{"formula": "β-trisilicon tetranitride", "sg": "#176", "xc": "PW91", "theoretical lowest direct bandgap [eV]": 4.533, "measured": "Si3N4 (c (cubic), Fd-3m): band gap 4.8 eV"}
{"formula": "RhCo₇", "sg": "#69", "xc": "PBEsol", "magnetic moment [μB per atom]": 1.5}
{"formula": "Bi₂Sb₂Se₃STe₂", "sg": "#160", "xc": "HSE06", "remark": "doubtful: it includes the strain energy of another functional's geometry", "total energy with respect to the Pm-ordered phase [meV atom⁻¹]": -2.159}
{"formula": "GeSi2", "sg": "C2/m", "case": "+2.4% uniaxial strain along [100]", "xc": "PBE0", "theoretical lowest direct bandgap [eV]": 2.232}
{"formula": "indium gallium zinc oxide (InGaZnO₄)", "sg": "#160", "case": "(0001) plane strained biaxially by +2%, remaining dimensions unchanged", "xc": "PBEsol", "theoretical lowest direct bandgap [eV]": 1.057, "measured": "unstrained InGaZnO4 (R-3m): band gap 3.27 eV (powder, optical gap)"}
{"formula": "L12 Ni₃Fe", "xc": "PBEsol", "heat of formation [eV per atom]": -0.1}
{"formula": "Cu2GaInSe4", "sg": "I-4", "case": "-1.2% biaxial strain in the (001) plane", "xc": "PBE0", "theoretical lowest direct bandgap [eV]": 1.671}
{"formula": "tausonite (strontium titanium trioxide)", "xc": "B3LYP", "theoretical lowest direct bandgap [eV]": 3.914, "measured": "smallest direct gap 3.75 eV (cubic perovskite, Γ-Γ)"}